Simulation summary

Hf6PdSn (Pm-3) by r²SCAN → elastic constant (C11) 224 GPa, elastic constant (C12) 65.1 GPa, elastic constant (C44) 38.6 GPa
Sr(AsF6)F (P-1) by r²SCAN → electron mass (at 8° from [01−1]) 0.91 m_e, electron mass (at 5° from [1−1−1]) 1.0 m_e, electron mass (at 23° from the normal to the bc plane) 1.2 m_e
Rb2PaSb2S6 (C2/m) by r2SCAN+rVV10 → volume 29.8 Å³ per atom
ordered K0.2Na0.8Br (C2/m) by r²SCAN → r2SCAN gap without the coupling 5.01 eV
Ba2PmPaS6 (P21/c) by r2SCAN+rVV10 → formation energy -2.29 eV per atom
CsBiVCl6 (P312) by r2SCAN+U+rVV10 → energy above hull 50 meV/atom, density 3.31 g/cm³, formation energy with spin-orbit coupling -1.516 eV/atom
Ba3Si2P4 (C2/c) by r2SCAN+rVV10 → bulk modulus 50 GPa
UFeAs2 (P4/nmm) by r²SCAN → electrons per atom (filled shells, U 6d) 2.8, electrons per atom (filled shells, U 5f) 3.0, band centre from the Fermi level (filled shells, U 5f) -0.94 eV, electrons per atom (filled shells, Fe 3d) 6.7, band centre from the Fermi level (filled shells, Fe 3d) -3.00 eV, electrons per atom (filled shells, As 4s) 1.5
Gd3UO4Br4 (Amm2) by r2SCAN+rVV10 → electron effective mass 42.00 electron masses
NaBaP3O6N3H3 (C2/m) by r²SCAN → shear modulus 25.7 GPa, Young's modulus 65.8 GPa, Poisson ratio 0.28, density 3.27 g/cm³, hydrostatic bulk modulus 49.6 GPa, universal anisotropy index 0.50
Mg4NiPt2 (R-3m) by r²SCAN → calculated band gap 0.00 eV
BaVO3 (Cm) by r2SCAN+U → bulk modulus 116 GPa
Sc2Pd6Pt (Fmmm) by r²SCAN → unscreened plasma energy of free electrons 4.54 eV, least unscreened plasma energy over polarisations 4.15 eV, lowest plasmon 8.82 eV, sunlight absorbed by an opaque piece 42 %, daylight through a 10 nm film 19 %, width of hyperbolic range 0.00 eV
Ce2BrCl5 (Pm) by HSE → calculated band gap 4.64 eV
ZrTi5Ir6 (Immm) by r²SCAN → states at Fermi level with spin-orbit coupling 0.63 per eV per atom, cohesive energy with spin-orbit coupling 6.54 eV/atom
Gd3Pd6Sb5 (Pmmn) by r²SCAN → mean Bader charge (Gd) 1.63 e, mean Bader charge (Pd) -0.62 e, mean Bader charge (Sb) -0.23 e
PrPdAl (P-62m) by r²SCAN → unscreened plasma energy of free electrons 3.27 eV, least unscreened plasma energy over polarisations 2.63 eV, lowest plasmon 13.34 eV, plasmonic quality −ε1/ε2 at 633 nm 0.04, sunlight absorbed by an opaque piece 42 %, daylight through a 10 nm film 26 %
Sc2MgPd (P4/mmm) by r²SCAN → states at the Fermi level per eV per atom of its element (Sc 3d) 0.78, states at the Fermi level per eV per atom of its element (Pd 4d) 0.16
Ta2V3W (R-3m) by r²SCAN → nearest neighbours (V–V) 2.54 Å, nearest neighbours (V–W) 2.55 Å, nearest neighbours (Ta–W) 2.98 Å
Ba2AgZnN (P21/m) by r2SCAN+rVV10 → field gradient Vzz (Ag) -11.0 ×10²¹ V/m², field gradient's asymmetry (Ag) 0.97, field gradient Vzz (Zn) -14.2 ×10²¹ V/m², field gradient's asymmetry (Zn) 0.51, quadrupole coupling size (Zn) 41.8 MHz, highest NQR line (Zn) 12.0 MHz
Ag6RuCl12 (R-3) by r2SCAN+rVV10 → site moments (Ru) 1.23 μB
Li2Pb3US6 (C2/m) by r²SCAN → magnetic moment 0.00 μB per atom
Y2PtGa2 (C2/m) by r²SCAN → resistivity times mean free path along worst axis 55.3 ×10⁻¹⁶ Ω m²
UIr2Si2 (I4/mmm) by r²SCAN → volume 16.5 Å³ per atom; vs experiment: UIr2Si2 (P4/nmm): volume = 16.25 Å³/atom (diffraction)
C7H6ClNO5 (P21) by r2SCAN+rVV10 → formation energy -0.59 eV per atom
ZnAu2F8 (C2/m) by r2SCAN+rVV10 → density 6.87 g/cm³
YAg5Zn2 (Immm) by r²SCAN → resistivity times mean free path along worst axis 15.1 ×10⁻¹⁶ Ω m²
CuF2·2H2O (C2/m) by r2SCAN+rVV10 → elastic constant (C46) 15.5 GPa
NiTeSe2 (P1) by r²SCAN → calculated band gap with spin-orbit coupling 0.00 eV
C2H10F4MoN2O2 (P-1) by r2SCAN+U+rVV10 → electrons per atom (filled shells, N 2p) 4.0, band centre from the valence band top (filled shells, N 2p) -5.98 eV, electrons per atom (filled shells, H 1s) 0.5, band centre from the valence band top (filled shells, H 1s) -5.07 eV, electrons per atom (filled shells, Mo 4d) 3.2, band centre from the valence band top (filled shells, Mo 4d) -3.52 eV
NaBiCd2Cl8 (P2/m) by r2SCAN+rVV10 → distance to the next valence band 0.27 eV
Rh8SbTe2 (Immm) by r²SCAN → permittivity at 633 nm (ε1) -7.3, permittivity at 633 nm (ε2) 32